{"compound": "orthorhombic CsLiCd₂Te₃", "space_group": "Pmm2, orthorhombic", "method": "HSE06 hybrid DFT", "computed band gap [eV]": 1.54}
{"compound": "trigonal FeRh₈", "space_group": "P3̄m1, trigonal", "method": "r2SCAN meta-GGA", "volume [Å³/atom]": 13.6}
{"compound": "calcite-type chromium borate", "method": "HSE06 hybrid DFT", "formation energy [eV/atom]": -2.45}
{"compound": "orthorhombic SrY₂O₄ (strontium yttrium oxide)", "space_group": "Cmcm, orthorhombic", "experiment": "SrY2O4 (Pnma): density = 5.28 g/cm³ (ceramic, 298 K, bulk density of sintered sample, 98.8% dense)", "method": "r2SCAN meta-GGA", "density [g/cm³]": 5.26, "energy above competing phases [meV/atom]": 32, "cohesive energy [eV/atom]": 6.65}
{"compound": "tetragonal Pr₂Mn₂O₃Se₂", "space_group": "I4/mmm, tetragonal", "method": "PBEsol+DMFT at 600 K", "remark": "4f levels left out", "magnetic ions' share of the states at the poorer edge of that gap [%]": 26}
{"compound": "tetragonal Pb₂MnTiO₆", "space_group": "I4mm, tetragonal", "method": "r2SCAN meta-GGA", "largest atomic moment [μB]": 2.36, "magnetisation [T]": 0.00, "lead of parallel spins over the best other order [meV per magnetic atom]": -20}
{"compound": "tetragonal ZrNbTe", "space_group": "P4/nmm, tetragonal", "method": "r²SCAN+D4", "formation energy [eV/atom]": -0.59}
{"compound": "monoclinic Ba₄Bi₄Te₄S₇", "space_group": "C2/m, monoclinic", "method": "r²SCAN+rVV10", "magnetic moment [μB/atom]": 0.00}
{"compound": "trigonal Ba₂SrAu₂Pb", "space_group": "P3̄m1, trigonal", "method": "DFT (PBE)", "volume [Å³/atom]": 33.9}
{"compound": "tetragonal Ba₃La₂Al₂O₇(O₂)₂", "space_group": "I4mm, tetragonal", "method": "HSE06 hybrid DFT", "computed band gap [eV]": 1.16}
{"compound": "ZnIr2Te2Se2", "space_group": "I41md", "method": "r2SCAN meta-GGA", "volume [Å³/atom]": 23.0}
{"compound": "hexagonal Re₆BeB₂", "space_group": "P6₂22, hexagonal", "method": "r2SCAN meta-GGA", "magnetic moment [μB/atom]": 0.00}
{"compound": "melanothallite (Cu₂OCl₂)", "method": "r2SCAN meta-GGA", "lead of parallel spins over the best other order [meV per magnetic atom]": -21}
{"compound": "LiAlO2", "space_group": "Cmc21", "system": "no spin", "experiment": "LiAlO2 (P41212): volume = 10.52 Å³/atom (diffraction)", "method": "r²SCAN+U", "volume [Å³/atom]": 8.2}
{"compound": "tetragonal NaGaTe₂", "space_group": "I4/mcm, tetragonal", "method": "r2SCAN meta-GGA", "volume [Å³/atom]": 29.1}
{"compound": "orthorhombic CsKPa₂Si₄O₁₄", "space_group": "Amm2, orthorhombic", "method": "r2SCAN meta-GGA", "density [g/cm³]": 4.28, "energy above competing phases [meV/atom]": -19, "cohesive energy [eV/atom]": 6.51}